Calculations on NaLiNb2O6 [No. 146] (at 2 GPa) with PBEsol yield a lattice constant a of 5.302 Å, a lattice constant c of 13.73 Å, a density of 4.647 g/cm³ and a mean distance to the nearest neighbour of 1.952 Å.
With PET-OMAD-S (machine-learned potential), we obtain for Hf2ZrBC2 [No. 156] (uniaxially strained by +2% along [0001]) an energy relative to the unstrained cell of 4.498 meV/atom and a uniaxial stress, positive in tension of 5.642 GPa.
With PBE, we obtain for Ag3Sb [No. 25] (-2% (100) biaxial strain) a volume of 20.0 Å³ per atom. In the lab, unstrained Ag3Sb (Pmm2) shows a volume of 18.93 Å³/atom (diffraction).
With r2SCAN, we obtain for CsSrBr3 [No. 62] an energy of formation of -2.40 eV per atom.